tin sulfide (SnS2) (Fd-3m, no. 227)
functional: PET-OMat-S (machine-learned potential)
volume per atom: 24.2 Å³ per atom

Mg-La-Ga-Sn compound Mg4La6GaSn (Cmmm, no. 65), 1/1 superlattice
functional: r²SCAN
volume per atom: 30.4 Å³ per atom

In2SeS, free-standing 2D crystal, parallel-stacked bilayer, S on top of In
functional: HSE06@PBE
remark: doubtful
conduction band minimum below the vacuum level: 4.18 eV

zirconium ruthenium germanide (ZrRu2Ge2) (I4/mmm, no. 139)
functional: PBEsol+DMFT
largest long-lived d-shell local moment in the paramagnetic state: 0.000 Bohr magnetons
largest instantaneous d-shell moment m_inst: 1.446 Bohr magnetons
QP mass enhancement: 1.083

Ni-Ag-In compound NiAgIn4 (P4/mbm, no. 127), 2/2 superlattice
functional: SevenNet-0 (machine-learned potential)
volume per atom: 21.3 Å³ per atom

La2Au8InAg (P-4m2), 2 + 2 superlattice
functional: PET-OMat-S (machine-learned potential)
volume per atom: 21.3 Å³ per atom

Ti-Co-Cu-Ga compound TiCo2CuGa2 (Amm2, no. 38)
functional: PET-OMat-S (machine-learned potential)
B0: 136 GPa

zirconium nickel silicide (ZrNi2Si2) (I4/mmm, no. 139)
functional: PBEsol
volume per atom: 13.4 Å³ per atom
observed: volume = 13.61 Å³/atom (diffraction)